| Compound | Symmetry | Case | Functional | Remark | Result | experiment |
|---|---|---|---|---|---|---|
| PbSr$_3$F$_8$ | No. 12 | - | GGA-PBEsol | - | effective mass of electrons 0.79 m_e | - |
| In4TeSeS2 | P3m1 | - | PBE+D3(BJ) | - | calculated minimum vertical band gap 0.191 eV | - |
| ordered Zr$_{1.5}$Hf$_{1.5}$N$_4$ | No. 44 | - | r²SCAN | doubtful | directional harmonic mean hole mass ⟨1/m$_h$*⟩⁻¹ 0.654 m_e | - |
| CdInS$_2$Br | No. 12 | using the CdBiS$_2$Br cell parameters | r²SCAN | - | mean NN distance 2.597 angstrom; ⟨d⟩ from the In site to its 5 NNs 2.648 angstrom | - |
| ordered NiSe$_{0.5}$S$_{0.5}$ | No. 187 | +1.8% [1$\bar{1}$00]/[0001] shear strain | LDA | doubtful: the average over energy may be far from the value at the Fermi level itself, and can even change the other way | near-Fermi-level density of states (DOS, window half-width ≈ 0.2 eV) 0.605 states/eV per atom | - |
| HfNb$_2$CN$_2$ | No. 156 | +3% equibiaxial strain in (0001) | SevenNet-0 (machine-learned potential) | - | E(ε) − E(0) 20.62 meV/atom; mean in-plane stress (negative in compression) 9.709 GPa | - |
| ordered Cd$_{0.5}$Zn$_{0.5}$O | No. 166 | - | LDA | doubtful: it includes the strain energy of another functional's geometry | E$_f$ -1.30 eV per atom | - |
| gallium phosphide | - | using the GaAs cell parameters | PET-MAD-S 1.6 (machine-learned potential) | - | bulk modulus B$_0$ 48 GPa | unstrained GaP (F-43m): bulk modulus = 88.7 GPa |
| B2 lithium auride | - | +3.6% [001]/[110] shear strain | GGA-PBEsol | - | mean NN distance 2.602 angstrom; shortest bond length from Au to its first coordination sphere 2.602 angstrom; longest Au–neighbour distance in the first coordination sphere 2.692 angstrom | - |
| AgMg$_4$As$_3$ | No. 187 | - | GGA-PBEsol | - | E$_f$ -0.21 eV per atom | - |
| Mg$_2$PCl | No. 160 | - | vdW-DF-cx | - | elastic tensor component C$_{33}$ 28.54 GPa; elastic tensor component C$_{44}$ 8.65 GPa; Poisson's ratio (Voigt–Reuss–Hill average) 0.353 | - |
| Cs$_2$FCl | No. 127 | - | vdW-DF-C09 | - | Debye temperature from elastic wave velocities 176.3 K | - |